DFT results

KNaZnO$_{2}$ (space group C2/c) was studied in r2SCAN meta-GGA, where its volume equals 14.9 Å³/atom. Measurements on KNaZnO2 (P21/c) find a volume of 15.13 Å³/atom (diffraction).
KAs4O6Cl (space group P6/mmm) was studied in vdW-DF3-opt2, where its volume equals 17.7 Å³/atom. Measurements on KAs4O6Cl (P6/mmm) find a volume of 17.68 Å³/atom (diffraction).
Mo5B2As (space group I4/mcm) was studied in r2SCAN+rVV10, where its volume equals 12.7 Å³/atom.
K2AgSbCl6 (space group P21/c) was studied in r2SCAN+rVV10, where its volume equals 27.1 Å³/atom.